Crystal & Symmetry & Theory & E$_{f}$ [eV per atom] & experimental value \\
\hline
Pt$_{3}$Cd$_{7}$ & #139 & DFT (r2SCAN) & -0.32 & - \\
molybdic anhydride (MoO$_{3}$) & #43 & DFT (r2SCAN) & -1.98 & MoO3 (orthorhombic, Pnma): formation enthalpy -1.9308 eV/atom (298.15 K, combustion calorimetry) \\
GeAs$_{2}$O$_{7}$ & #1 & r2SCAN+rVV10 & -1.43 & - \\
Mg2Zr5Ta2N10 & R-3m & DFT (r2SCAN) & -1.57 & - \\
BaSrGeO$_{4}$ & #62 & DFT (r2SCAN) & -2.74 & - \\
ZnNiO$_{2}$ & #166 & hybrid DFT (HSE06) & -1.44 & - \\
ZnSnSbAs & #9 & r2SCAN+rVV10 & -0.15 & - \\
LiAlSiTeSe$_{3}$ & #1 & r2SCAN+rVV10 & -0.80 & - \\
Nb5Si2S4 & I4/mcm & DFT (r2SCAN) & -0.77 & - \\
Ni$_{11}$Mn$_{3}$O$_{16}$ & #12 & r2SCAN+U & -1.42 & - \\
TlCuS & #63 & r2SCAN+rVV10 & -0.28 & TlCuS (P4/nmm): formation enthalpy -88.31 kJ/mol (298 K, EMF of cells with a Cu+ solid electrolyte) \\
europous bromide (EuBr$_{2}$) & #205 & r2SCAN+rVV10 & -2.26 & EuBr2 (tetragonal, P4/n): formation enthalpy -2.57 eV/atom \\
Ca7La16BeSn8O48 & P1 & hybrid DFT (HSE06) & -2.88 & - \\
PdPtS2 & P42/m & r2SCAN+rVV10 & -0.49 & - \\
Zr$_{5}$HgC$_{4}$ & #164 & DFT (r2SCAN) & -0.86 & - \\
Pb15NiS32 & C2 & hybrid DFT (HSE06) & -0.30 & - \\
W2GeSi3 & P4/nmm & DFT (r2SCAN) & -0.19 & - \\
Nb$_{4}$Ti$_{4}$Sc$_{2}$NaN$_{11}$ & P6$_{3}$mc, no. 186 & DFT (r2SCAN) & -1.68 & - \\
Li$_{5}$Y$_{5}$Al$_{4}$Si$_{2}$P$_{4}$N$_{20}$ & #82 & DFT (r2SCAN) & -1.35 & - \\
lanthanum orthovanadate (LaVO$_{4}$) & #60 & DFT (r2SCAN) & -3.27 & - \\
Y$_{5}$Rh$_{4}$Ge$_{10}$ & #127 & DFT (r2SCAN) & -0.86 & - \\
GdAg$_{14}$Cd$_{6}$GaSn$_{6}$Te$_{14}$Se$_{14}$ & #1 & r2SCAN+rVV10 & -0.34 & - \\
NaCa$_{2}$CoN$_{3}$ & #63 & DFT (r2SCAN) & -0.60 & - \\
Lu$_{3}$Ag$_{2}$Zn$_{2}$ & #139 & DFT (r2SCAN) & -0.34 & - \\